Simulation summary

At the PBE level, Hf₂TiCrN₄ (P2/m) shows a net moment of 0.00 μB/atom.
At the PBE+D3(BJ) level, wurtzite CdS (P63mc) shows a volume of 25.0 Å³/atom. Experimentally, CdS (P63mc) has a volume of 25.12 Å³/atom (diffraction).
At the PBE level, Hf₂Ti₃SiCN₃ (Imm2) (at 1.5 GPa) shows a density of states within about 0.2 eV of the Fermi level of 0.415 states/eV per atom.
According to PET-OMAD-S (machine-learned potential), Ge₂Si (I4/mmm) has an energy relative to the Imm2 structure of 327.2 meV/atom.